DFT results

crystal & symmetry & functional & V/N [Å^3/atom] & lab value \\
\hline
TaNi$_{2}$Rh & P4/mmm & r²SCAN & 12.9 & - \\
AgGa$_{2}$Al & P3m1 & r²SCAN & 17.4 & - \\
C8H7N3 & P21/c & r2SCAN+rVV10 & 9.2 & - \\
Y$_{3}$AgZn$_{8}$ & R3m & r²SCAN & 18.0 & - \\
MgTiAu$_{2}$ & Pmmm & r²SCAN & 17.2 & - \\
C6H6NO6P & P21 & r2SCAN+rVV10 & 9.7 & volume 10.17 Å³/atom (100 K, diffraction) \\
Sc$_{2}$GeAs & Cmcm & r²SCAN & 19.9 & - \\
Sr(NH3)2Br2 & C2/m & r2SCAN+rVV10 & 16.8 & - \\